According to LDA, HfNbB2 (space group No. 38) has a shear modulus of 189 GPa and a Young's modulus of 452 GPa.
According to a search for surface states (r2SCAN), wurtzite-stannite Cu2HgSiS4 (remark: may differ on a face or cut of like energy) has a computed semilocal surface band gap of 0.74 eV.
According to r2SCAN, a neutral N vacancy defect in Ba19In9N9 (space group No. 12) (N-rich) has a defect formation energy of 0.5 eV.
According to PBEsol, the Hf4NiGe4(101) surface (space group No. 62) (no spin) has a surface energy of 1.7 J/m2.
At the r2SCANh level, Y12Bi3NbO28 (space group No. 12) shows a computed band gap with spin-orbit coupling of 3.17 eV, a density of 6.22 g/cm³ and an energy above competing phases of 10 meV/atom.
According to a hydrogen-like model (on r2SCAN+rVV10's band mass), a Ca interstitial defect in Ga4SnSb2Te (space group No. 121) (remark: a hydrogen-like estimate) has a defect's donor level, below the conduction-band bottom of 0.00 eV and a defect's deepest level, from the nearer band edge of 0.01 eV.
According to r2SCAN, Hf3Ru4In (space group R-3m) has a bulk modulus of 205 GPa.
At the r2SCAN+rVV10 level, the orthorhombic lanthanum titanium trioxide(101) surface (space group No. 62) shows a work function of 2.8 eV.
According to r2SCAN, the Ta16W11Os5(100) surface (space group No. 229) has a surface energy of 3.9 J/m2.
At the r2SCAN+rVV10 level, RbInSb (space group No. 164) shows a shear modulus of 5 GPa and a Young's modulus of 12 GPa.
According to r2SCAN, the Tb3Pt2In3(10-10) surface (space group No. 189) has a surface energy of 1.2 J/m2.
At the r2SCAN level, LiMg5In4 (space group No. 2) shows an energy of formation of -0.2 eV/atom.
At the r2SCAN+rVV10 level, Sc5W2C7 (space group No. 65) shows a bulk modulus of 187 GPa.
According to r2SCAN+rVV10, Gd3NbO7 (space group No. 63) has a volume of 14 Å³/atom.
According to HSE06+D3, Cu2Ga2SeS3 (space group No. 5) has an energy of formation of -0.7 eV/atom.
At the r2SCAN level, garnet-type Mg3Al2Ge3O12 shows a bulk modulus of 146 GPa.
According to the study of doping limits (r2SCAN, against HSE06's band edges), K3Tl(SeO3)2 (space group No. 147) has a n-type doping limit below the conduction-band bottom of 2.65 eV.
According to r2SCAN, Ni7Ge4 (space group No. 44) has a density of 8.80 g/cm³, an energy above competing phases of 26 meV/atom, a cohesive energy of 4.61 eV/atom and a states at Fermi level of 0.52 per eV per atom.
At the r2SCAN level, the Y2Co3Si5(11-1) surface (space group No. 15) shows a surface energy of 1.7 J/m2.
According to r2SCAN+rVV10, TiVSe4 (space group No. 10) has an exfoliation energy of 22.52 meV/Å².
According to r2SCAN, Ti2NiSi2 (space group No. 12) has an elongation of the equilibrium shape of 1.06, a flatness of the equilibrium shape of 1.05, a share of the equilibrium shape on its main form of face of 13.7 %, a mean surface energy of the equilibrium shape of 2.12 J/m², a formation energy of a 5 nm particle of -0.576 eV per atom and a sphericity of the equilibrium shape of 0.96.
According to r2SCAN+rVV10, the Zr3Si2(210) surface (space group No. 127) has a work function of 3.8 eV.
At the r2SCAN level, an isolated Bi solute atom in B20 nickel monosilicide shows a heat of solution of Bi of 3.63 eV, a heat of solution of Bi at saturation of 3.63 eV and a change of volume by one atom of Bi of 17.8 Å³.
According to r2SCAN+rVV10, the (113) surface of BaIn2Se4 (space group Fddd) has a surface energy of 0.5 J/m2.
At the r2SCAN+rVV10 level, Sr2SeBr2 (space group No. 164) shows a net moment of 0.0 μB/atom.
At the r2SCAN level, MnPt5 (space group No. 12) shows a bulk modulus of 237 GPa.
At the r2SCAN+rVV10 level, the ZnRhB4C16N16(001) surface (space group No. 12) shows a surface energy of 0.2 J/m2.
At the r2SCANh level, alpha-quartz GeO2 (space group P3121) shows a net moment of 0.0 μB/atom.
At the HSE06+D3 level, Pb18ZrTiO22 (space group I4) shows a net moment of 0.0 μB/atom.
At the r2SCAN+rVV10 level, Li3Ag3Sn (space group No. 160) shows an energy of formation of -0.2 eV/atom.
At the the study of doping limits (r2SCAN, against HSE06's band edges) level, ErSbO4 (space group No. 2) shows a n-type doping limit below the conduction-band bottom of 0.05 eV.
According to r2SCAN, wurtzite MgTe (space group P63mc) has a volume of 34 Å³/atom. Experimentally, MgTe (P63mc) has a volume of 33.00 Å³/atom (diffraction).